2H-tungsten(IV) selenide in P63/mmc, neutral interstitial hydrogen (H_{i}), +0.8% biaxial strain in the (0001) plane, 24-atom supercell | PBE+D3(BJ) | calculated widest gap near the Fermi level 0.533 eV | calculated gap between filled and empty levels 0.000 eV [lab value: undoped WSe2 (2H, P63/mmc): band gap 1.2 eV]
HfSi5N8 in I-4, neutral native nitrogen interstitial (N_{i}), 28-site supercell | HSE06@PBE | calculated widest gap near the Fermi level 1.948 eV | calculated gap between filled and empty levels 1.413 eV | net spin moment of the cell 0.999 μB | largest spin moment on one atom 0.144 μB
Cs2Mg2Br3I3 in P-6m2, neutral Cs vacancy (site 2 of 2), 30-atom cell | LAK (remark: doubtful: the moment doesn't fit the electron count, so bands are partly filled on this k-mesh) | calculated widest gap near the Fermi level 4.401 eV | calculated gap between filled and empty levels 0.000 eV
potassium orthomolybdate in P-1 | HSE06@PBE | calculated widest gap near the Fermi level 6.141 eV | calculated gap between filled and empty levels 6.141 eV
Ga3Te2Se, neutral gallium on the tellurium site (Ga_{Te}) (site 1 of 4) in a sheet, 36-site supercell | GGA-PBEsol | calculated widest gap near the Fermi level 0.964 eV | calculated gap between filled and empty levels 0.000 eV
germanium carbide in P3m1 | HSE06 hybrid DFT | calculated widest gap near the Fermi level 2.676 eV | calculated gap between filled and empty levels 2.676 eV
yttrium tantalum niobium oxide (Y2TaNbO8) in C2, neutral niobium on the yttrium site (Nb_{Y}) (site 1 of 2), 24-site supercell | HSE06 hybrid DFT | calculated widest gap near the Fermi level 2.873 eV | calculated gap between filled and empty levels 1.316 eV | net spin moment of the cell 2 μB | largest spin moment on one atom 1.642 μB
yttrium scandium gallium nitride (Y2ScGaN4) in R3m, lead dopant on a gallium site (Pb_{Ga}), on 1 of 4 sublattice sites | GGA-PBE | calculated widest gap near the Fermi level 0.558 eV | calculated gap between filled and empty levels 0.000 eV
GST-124 in R3m, neutral antimony vacancy defect (v_{Sb}) (site 2 of 2), 28-site supercell | rev-vdW-DF2 | calculated widest gap near the Fermi level 0.260 eV | calculated gap between filled and empty levels 0.000 eV
AlBN2 in R3m, neutral nitrogen vacancy defect (v_{N}) (site 1 of 4), 32-site supercell | GGA-PBE | calculated widest gap near the Fermi level 1.646 eV | calculated gap between filled and empty levels 0.000 eV
MgZn3O4 in Pm-3m, neutral Mg-on-Zn antisite, 32-atom cell | PBEsol+D3 | calculated widest gap near the Fermi level 1.209 eV | calculated gap between filled and empty levels 1.209 eV [lab value: Mg0.25Zn0.75O (alloy, wurtzite, P63mc): band gap 3.8 eV (film, 300 K, optical absorption)]
zinc telluride in F-43m | DFT-LDA | calculated widest gap near the Fermi level 1.146 eV | calculated gap between filled and empty levels 1.146 eV [lab value: band gap 2.26 eV (298 K)]
rock-salt PbSe in Fm-3m, neutral Pb vacancy, 32-atom cell | GGA-PBE | calculated widest gap near the Fermi level 0.390 eV | calculated gap between filled and empty levels 0.000 eV [lab value: undoped PbSe (rocksalt, Fm-3m): band gap 0.26 eV (direct)]
normal spinel dimagnesium titanate | HSEsol | calculated widest gap near the Fermi level 6.298 eV | calculated gap between filled and empty levels 6.298 eV
SbTiNbO6 in P-1, nitrogen dopant on an oxygen site (N_{O}) (site 4 of 6), dopant: N, 4.17% | LAK | calculated widest gap near the Fermi level 1.565 eV | calculated gap between filled and empty levels 1.565 eV
fluorite calcium difluoride | HSE06@PBE | calculated widest gap near the Fermi level 9.212 eV | calculated gap between filled and empty levels 9.212 eV [lab value: band gap 12.0 eV (298 K)]